First-principles data

[r2SCAN meta-GGA] tetragonal Mg14CdZnO16 (P4/mmm): cell volume per atom = 10 A^3/atom
[r2SCAN meta-GGA] orthorhombic TaV2B4 (Immm): cell volume per atom = 9 A^3/atom
[r2SCAN meta-GGA] monoclinic La2CoCu (P2_1/m): cell volume per atom = 24 A^3/atom
[r²SCAN+rVV10] Ag3BO3 (P63/mmc): cell volume per atom = 14 A^3/atom [measured: Ag3BO3 (R32): volume 13.59 Å³/atom (diffraction)]